Calculated properties

DFT (r2SCAN) predicts that lithium osmate [P321] has a calculated density of 7.37 g/cm^3 and a cohesive energy of 5.11 eV/atom.

r2SCAN+U predicts that MnFeF6 [C2/c] has a largest altermagnetic band splitting of 0.21 eV and an energy gain of the most stable altermagnetic configuration over the lowest non-altermagnetic one of 1.7 meV per magnetic atom.

r2SCAN+rVV10 predicts that TiSnS3 [R-3] has a calculated density of 3.99 g/cm^3 and a cohesive energy of 4.55 eV/atom.

DFT-PBE predicts that barium bromoiodide [Pnma] has a ΔEf of -2.1 eV/atom.

DFT-PBE gives epsilon-iron oxyhydroxide [Pmn21] a largest atom-resolved magnetic moment of 3.39 Bohr magnetons, a μ_0M_s of 0.00 T and an energy of the lowest non-ferromagnetic order relative to the ferromagnetic state of -191 meV per magnetic atom. In the lab, FeO(OH) (Pnma) shows an ordered moment of 3.64 μB (for Fe, at 65 K, by neutron diffraction, on a powder). In the lab, FeO(OH) (goethite, Pnma) shows a saturation magnetisation of 0.0025 T (weak moment from uncompensated spins at vacancies).

DFT (r2SCAN) gives HfNiB2 [Pnma] an average volume per atom of 10 Å3/atom.

an optimally tuned hybrid (PBE-based, with a spin-orbit correction) gives SrSiTeO6 [P312] a computed direct–fundamental bandgap difference (optimally tuned hybrid functional) of 0.17 eV.

DFT (r2SCAN) gives Ca2Pd6Zn11 [R-3m] a calculated density of 7.81 g/cm^3, a formation energy with respect to competing phases of 43 meV atom⁻¹, a cohesive energy of 2.85 eV/atom and a N(EF) of 0.48 per eV per atom.

r2SCAN+U gives V2WO6 [P42/mnm] a calculated density of 6.61 g/cm^3 and a formation energy with respect to competing phases of -35 meV atom⁻¹. In experiments on it, the density is 6560 kg/m³.

DFT (r2SCAN) predicts that Hf2Fe [Fd-3m] has a calculated density of 12.47 g/cm^3 and a N(EF) of 0.62 per eV per atom.

hybrid DFT (HSE06) gives Ca2CdAsP [Cmc21] a computed minimum direct band gap of 1.80 eV.

DFT (r2SCAN) predicts that SrAcCo2O6 [I-4m2] has a magnetization M of 0.5 μB per atom.

HSEsol gives NaCdSb [Pnma] an average volume per atom of 26 Å3/atom.

DFT (r2SCAN) predicts that CaC2 [Immm] has a ΔEf of -0.1 eV/atom. When CaC2 (C11, I4/mmm) is measured, the formation enthalpy is -59.8 kJ/mol (298 K).

HSE06+D3 gives Li2PbO2 [Imm2] a magnetization M of 0.0 μB per atom.

DFT-PBE predicts that CoAsO4 [P21/c] (spin-unpolarized) has a calculated density of 5.89 g/cm^3 and a cohesive energy of 4.46 eV/atom.

DFT (r2SCAN) predicts that CrVO3(AsO4) [P1] has a ΔEf of -1.9 eV/atom.

DFT (r2SCAN) predicts that Cs2LiYSb2 [P42/nmc] has a ΔEf of -0.9 eV/atom.

DFT-PBE predicts that Ti2BS [P-3m1] has a modulus of rigidity (G) of 71 GPa and a Young's modulus of 182 GPa.

r2SCAN+rVV10 gives NaBa2AsTe [P4/nmm] a calculated density of 4.47 g/cm^3, a formation energy with respect to competing phases of 139 meV atom⁻¹ and a cohesive energy of 3.59 eV/atom.

r2SCAN+D4 predicts that iodyl fluoride [Pnma] has a magnetization M of 0.0 μB per atom.

DFT (r2SCAN) gives YNi4Sn [F-43m] a ΔEf of -0.3 eV/atom.

DFT (r2SCAN) predicts that Lu2MnPd2 [P4/mbm] has a magnetization M of 0.0 μB per atom.

an independent-particle absorption spectrum (r2SCAN+rVV10, shifted to G0W0's gap) predicts that spinel magnesium indium selenide (gap: G0W0, wavelength: 589, thickness: 500) has a computed optical absorption edge minus bandgap of 0.42 eV, an optical constant n at 589 nm of 2.80 and a birefringence at 589 nm of 0.000.